HSE06@PBE predicts that BaPbZr$_{2}$O$_{6}$ (space group Pmm2) (+6.75% shear strain between [001] and [100]) has a computed E$_{g}$^dir of 5.030 eV.
PBE+D3 predicts that MgZn$_{4}$Se$_{5}$ (space group R3m) has a computed E$_{g}$^dir of 1.536 eV.
GW (G₀W₀@PBE) gives Al2TeSe (space group R3m) a computed E$_{g}$^dir of 2.216 eV.
DFT-PBEsol gives HfZrO$_{4}$ (space group Cmmm) a computed E$_{g}$^dir of 3.614 eV.
r2SCAN+rVV10 predicts that WMo3S8 (space group Cm) (-2% uniaxial strain along [010]) has a computed E$_{g}$^dir of 1.657 eV.
hybrid DFT (HSE06) gives Li$_{2}$CuClBr$_{2}$ (space group P3m1) a computed E$_{g}$^dir of 3.615 eV.
DFT (r2SCAN) predicts that WMoS$_{2}$Se$_{2}$ (space group P-6m2) (-3% biaxial strain in the (0001) plane) has a computed E$_{g}$^dir of 1.628 eV. Measurements on WMoS2Se2 (alloy, P63/mmc) find an optical gap of 1.74 eV (nanostructure, UV-Vis absorbance).
GW (G₀W₀@PBE) gives wurtzite GaN a computed E$_{g}$^dir of 2.827 eV. When GaN (P63mc) is measured, the band gap is 3.44 eV (hexagonal, 298 K).
DFT (LDA) predicts that Bi3Te2Se (space group P3m1) (-4.5% uniaxial strain along [1-100], other dimensions held) (remark: doubtful: the gap is so narrow that the bands may be crossed or inverted) has a computed E$_{g}$^dir of 0.402 eV.
GW (G₀W₀@PBE) predicts that BaTe$_{2}$ (space group I4/mcm) (-1% biaxial strain in the (001) plane) has a computed E$_{g}$^dir of 1.622 eV.
hybrid DFT (HSE06) gives MgCd$_{3}$S$_{2}$Se$_{2}$ (space group Amm2) (+2.4% biaxial strain in the (010) plane) a computed E$_{g}$^dir of 2.000 eV.
PBE0@PBE gives α-AlF3 (space group R-3c) a computed E$_{g}$^dir of 10.70 eV. In the lab, it shows a band gap of 11.0 eV (approximate value).
DFT-PBEsol predicts that ScInN2 (space group R-3m) (at 4 GPa) has a computed E$_{g}$^dir of 2.680 eV.
HSE06@PBE gives GaAlAsSb (space group R3m) (+1% uniaxial strain along [0001]) a computed E$_{g}$^dir of 0.990 eV.
DFT-PBE gives InHF$_{2}$ (space group P4/mmm) (-2.4% biaxial strain in the (001) plane) a computed E$_{g}$^dir of 2.602 eV.
GW (G₀W₀@PBEsol) gives Ga4P3As (space group Amm2) (at 1.5 GPa) a computed E$_{g}$^dir of 1.936 eV.
DFT-PBEsol predicts that HfZrSi$_{2}$O$_{8}$ (space group C222) has a computed E$_{g}$^dir of 3.699 eV.
DFT (LDA) gives Cs$_{2}$Nb$_{2}$I$_{3}$Br$_{3}$ (space group Amm2) (+1% biaxial strain in the (001) plane, other dimensions held) a computed E$_{g}$^dir of 0.870 eV.
PBE+D3(BJ) gives ZrPtS$_{2}$Se$_{2}$ (space group P2/m) a computed E$_{g}$^dir of 0.553 eV.
HSE06@PBE predicts that w-AlN (on the lattice of GaN) has a computed E$_{g}$^dir of 4.816 eV. In experiments on unstrained AlN (hexagonal, P63mc), the band gap is 6.0 eV.
HSE06@PBE predicts that wurtzite GaAs (space group P63mc) has a computed E$_{g}$^dir of 1.244 eV. In the lab, GaAs (F-43m) shows a band gap of 1.42 eV (300 K, bulk).
DFT (LDA) gives InGaP$_{2}$ (space group P3m1) (+0.8% biaxial strain in the (0001) plane) a computed E$_{g}$^dir of 0.255 eV. Measurements on unstrained InGaP2 (alloy, F-43m) find a band gap of 1.9 eV (295 K).
HSE06@PBE predicts that Cd$_{3}$ZnSe$_{2}$Te$_{2}$ (space group Cm) (-2% uniaxial strain along [001]) has a computed E$_{g}$^dir of 1.257 eV.
GW (G₀W₀@PBE) gives cubic WO$_{3}$ (+1% biaxial strain in the (001) plane, other dimensions held) a computed E$_{g}$^dir of 2.135 eV. In experiments on unstrained WO3 (P21/c), the smallest direct gap is 3.5 eV (direct optical gap, photoelectrochemical).
DFT (LDA) gives YSbO4 (space group Cmmm) (at 7.5 GPa) a computed E$_{g}$^dir of 1.262 eV.
HSE06@PBE predicts that Cd3PbS2Se2 (space group Pm) (on the lattice of Cd3HgS2Se2) has a computed E$_{g}$^dir of 2.317 eV.
SCAN predicts that Mg4SSeTe2 (space group P-42m, #111) (+1% biaxial strain parallel to (001), zero out-of-plane strain) has a computed E$_{g}$^dir of 2.353 eV.
mBJ predicts that Cd3SSeTe (space group P3m1) (-3% biaxial strain in the (11-20) plane) has a computed E$_{g}$^dir of 1.143 eV.
HSE06@PBE predicts that Na$_{2}$H$_{2}$SbCl (space group Pm) (at 4 GPa) has a computed E$_{g}$^dir of 1.578 eV.
PBE0 predicts that SnSi$_{4}$C$_{5}$ (space group I-4m2) (-1.5% biaxial strain in the (001) plane) has a computed E$_{g}$^dir of 2.894 eV.
DFT-PBEsol predicts that Cd$_{2}$Sc$_{2}$AlGaO$_{8}$ (space group Pm) has a computed E$_{g}$^dir of 2.002 eV.
hybrid DFT (HSE06) gives BaPbTi$_{2}$O$_{6}$ (space group I4mm) (remark: doubtful: the k-points may have missed a band edge, or a crossing of bands) a computed E$_{g}$^dir of 3.710 eV.